Simulation summary

L12-ordered Fe₃Pt(111) slab, film thickness 6.5 Å by DFT (PBEsol) => electronic density of states near the Fermi level (within about 0.2 eV) 1.268 states/eV per atom, spin polarisation in the vicinity of the Fermi level -79.75 %, maximum spin magnetic moment on a single atom 2.956 μB
HfN₃WZr(010) slab (space group Imm2), film thickness 8.9 Å by DFT (PBE) => vacuum work function 2.59 eV
As₃Ga₂In₄P₃ (space group P1) by DFT (PBE) => theoretical energy of the lowest unoccupied state relative to the highest occupied state 0.000 eV
rocksalt gallium mononitride (space group Fm3̄m) by DFT (PBE) (remark: doubtful: it includes the strain energy of another functional's geometry) => ΔH_f 0.01 eV atom⁻¹ [experimental value: GaN (P63mc): formation enthalpy -100 kJ/mol]
CaPbS₂(112̄0) slab (space group R3̄m), film thickness 6.1 Å by DFT (PBEsol) => electron affinity (EA) 3.57 eV
strontium magnesium tungstate(100) slab (space group I4/m), film thickness 8.2 Å by DFT (PBEsol) (remark: doubtful: it includes the strain energy of another functional's geometry) => γ_surf 1.48 J m-2
IrSi₂Ti (space group P2₁/m) by PET-MAD-S 1.6 (machine-learned potential) => atomic volume 14.1 Å³/atom
CsO₂Rb(100) slab (space group Imm2), film thickness 6.3 Å by DFT (PBEsol) => electron affinity (EA) 1.27 eV